Simulation summary

| formula | symmetry | case | theory | result | observed |
|---|---|---|---|---|---|
| Ta2Nb5 | I4/mmm | - | vdW-DF | mean density of states in a window of roughly ±0.2 eV centred on E_F 1.561 states/eV per atom | - |
| TiWGe2Si2 | C2, monoclinic | - | DFT-LDA | mean density of states in a window of roughly ±0.2 eV centred on E_F 0.357 states/eV per atom | - |
| RuCu3 | Cmmm | - | DFT (PBEsol) | mean density of states in a window of roughly ±0.2 eV centred on E_F 0.381 states/eV per atom; shear modulus (VRH average) 80.44 GPa; aggregate Young's modulus Y (VRH) 213.5 GPa; unscreened plasma energy averaged over polarisation directions 5.616 eV; product of resistivity and electron mean free path, averaged over directions 10.75 10⁻¹⁶ Ω m²; Poisson's ratio (Hill) 0.327 | - |
| LaRu2Si2N | I4/mmm, tetragonal | +3% [110] uniaxial strain | HSE12s | mean density of states in a window of roughly ±0.2 eV centred on E_F 0.113 states/eV per atom; strain energy per atom 9.256 meV per atom; uniaxial tensile stress (negative in compression) 6.189 GPa | - |
| Ti2WIn | P4/mmm, tetragonal | - | r2SCAN+rVV10 | mean density of states in a window of roughly ±0.2 eV centred on E_F 0.584 states/eV per atom; average electron speed at the Fermi level 3.652 10⁵ m/s | - |
| MgPtPdGa | Pmmm, orthorhombic | - | HSE06 hybrid DFT | mean density of states in a window of roughly ±0.2 eV centred on E_F 0.330 states/eV per atom; average electron speed at the Fermi level 7.942 10⁵ m/s | - |
| Co2HfSi2 | I4/mmm, tetragonal | - | optB88-vdW | mean density of states in a window of roughly ±0.2 eV centred on E_F 0.535 states/eV per atom | - |
| W3VCN | Imm2, orthorhombic | under biaxial strain of +3% in the (010) plane | DFT (PBEsol) | mean density of states in a window of roughly ±0.2 eV centred on E_F 0.454 states/eV per atom; strain energy per atom 46.12 meV per atom; mean in-plane normal stress in the tension-positive convention 19.74 GPa | - |
| Ta3V2W | Cmmm, orthorhombic | - | MS1 | mean density of states in a window of roughly ±0.2 eV centred on E_F 1.310 states/eV per atom | - |
| orthorhombic NiGe | Pnma, orthorhombic | biaxially strained by -3% in the (001) plane, cell otherwise fixed | WC | mean density of states in a window of roughly ±0.2 eV centred on E_F 0.321 states/eV per atom; strain energy per atom 30.20 meV per atom; mean in-plane normal stress in the tension-positive convention -13.09 GPa | - |
| SrCaRh4Sn4 | Cmmm | +1.5% uniaxial strain along [001] | r2SCAN meta-GGA | mean density of states in a window of roughly ±0.2 eV centred on E_F 0.398 states/eV per atom; strain energy per atom 2.010 meV per atom; uniaxial tensile stress (negative in compression) 1.744 GPa | - |
| HfTiCN | Pmma | - | DFT (PBEsol) | mean density of states in a window of roughly ±0.2 eV centred on E_F 0.412 states/eV per atom; shear modulus (VRH average) 142.6 GPa; aggregate Young's modulus Y (VRH) 361.2 GPa; Poisson's ratio (Hill) 0.267; v_L (polycrystal) 6.816 km s⁻¹; transverse acoustic velocity v_T in polycrystalline form 3.846 km s⁻¹ | HfTiCN (alloy, Fm-3m): Poisson's ratio = 0.21 (sound velocity) |
| VMoN | P4/nmm | - | r2SCAN+SOC | mean density of states in a window of roughly ±0.2 eV centred on E_F 0.563 states/eV per atom | - |
| Ta2Al3Sn | Fmmm, orthorhombic | - | rVV10 | mean density of states in a window of roughly ±0.2 eV centred on E_F 0.351 states/eV per atom | - |
| MnRh2Al3 | P4/mmm | +3% biaxial strain in the (110) plane, other dimensions held | MS1 | mean density of states in a window of roughly ±0.2 eV centred on E_F 0.322 states/eV per atom; spin polarization around the Fermi energy 13.12 %; highest spin moment of any atom 2.356 μ_B; strain energy per atom 21.74 meV per atom; mean in-plane normal stress in the tension-positive convention 8.950 GPa | - |
| η-AuSn4 | Ccce, orthorhombic | +3% strain along [100], no Poisson relaxation | r2SCAN meta-GGA | mean density of states in a window of roughly ±0.2 eV centred on E_F 0.437 states/eV per atom; uniaxial tensile stress (negative in compression) 2.361 GPa | - |